According to HSE06+D3, ordered Cd₀.₅Zn₀.₅Te in #122 has a V/N of 30 Å³/atom.

At the r²SCAN+rVV10 level, hexagonal perovskite Ba₃MgO₉Sb₂ shows a V/N of 14 Å³/atom. Measurements on it find a volume of 14.21 Å³/atom (diffraction).

At the r2SCAN level, AgCoS₂ in #166 shows a V/N of 17 Å³/atom.

At the r²SCAN+rVV10 level, N₂OZr₆ in #58 shows a V/N of 16 Å³/atom.

According to r²SCAN+rVV10, hexagonal Ge₂Sb₂Te₅ has a V/N of 30 Å³/atom.

At the r2SCAN level, Al₁₅AsGa₃₂O₇₂ in #143 shows a V/N of 9 Å³/atom.

According to r²SCAN+rVV10, NaNb₂Te₄ in #156 has a V/N of 27 Å³/atom.

At the r2SCAN level, Au₃Rb₂ in #71 shows a V/N of 29 Å³/atom. When Au3Rb2 (Immm) is measured, the volume is 28.51 Å³/atom (diffraction).

According to r2SCAN, Heusler Cu₂InMn has a V/N of 15 Å³/atom. Measurements on it find a volume of 15.02 Å³/atom (diffraction).

At the r2SCAN level, BiPd in #194 shows a V/N of 23 Å³/atom. When it is measured, the volume is 22.04 Å³/atom (diffraction).

According to r²SCAN+rVV10, Cu2HgSnTeSe3 in Cm has a V/N of 26 Å³/atom.

According to r²SCAN+rVV10, HoScTe in P4/nmm has a V/N of 25 Å³/atom.

According to r2SCAN, O₄₈OsPb₁₆Ti₃Zr₁₂ in #1 has a V/N of 14 Å³/atom.

At the r2SCAN level, Au₃BaPd₂ in #191 shows a V/N of 21 Å³/atom.

At the r²SCAN0 level, O₄SnZr in #65 shows a V/N of 12 Å³/atom.

According to r2SCAN, ordered CuIn₀.₅Ga₀.₅O₂ in #164 has a V/N of 12 Å³/atom.

At the r²SCAN+rVV10 level, AgBiPd₂ in #225 shows a V/N of 18 Å³/atom.

According to r2SCAN, AsIn₃Se₆ in #2 has a V/N of 28 Å³/atom.

According to r2SCAN, B₂₄PtRu₁₅ in #156 has a V/N of 9 Å³/atom.

According to r2SCAN, Ir₂U in #227 has a V/N of 18 Å³/atom. As measured, it has a volume of 17.64 Å³/atom (diffraction).

At the r2SCAN level, defect stannite Ga₂Se₄Zn shows a V/N of 24 Å³/atom.

According to r²SCAN+rVV10, Cu2ZnGeTe3S in Cm has a V/N of 24 Å³/atom.

At the r2SCAN level, naquite (FeSi) shows a V/N of 11 Å³/atom.

At the r2SCAN level, Sr3P4 in Fdd2 shows a V/N of 26 Å³/atom. As measured, it has a volume of 25.90 Å³/atom (diffraction).